Computed values

Compound & Space group & Method & Remark & Result & measured \\
\hline
BiSeI (bismuth selenoiodide) & Pmmn & r²SCAN+rVV10 & without LO-TO splitting & highest phonon wavenumber at q = 0 (without LO–TO splitting) 147 cm-1 & BiSeI (Pnma): highest zone-centre phonon = 181 cm⁻¹ (film, Raman) \\
CsLaGeTe4 & P21 & the learned potential PET-MAD, at its own relaxed structure and not DFT's & - & equilibrium volume predicted by a machine-learned interatomic potential 40.15 Å3/atom; MLIP formation energy (MLIP-relaxed structures) -1.090 eV atom⁻¹; ML-potential decomposition energy (negative if stable, all structures relaxed with the same potential) 3 meV/atom & - \\
Hf2LiN3 & Immm & DFT (PBE) & - & net magnetization 0.00 μB per atom & - \\
RbZn2Cl5 & P31m & r²SCAN+rVV10 & - & atomic volume 26.0 Å3/atom & - \\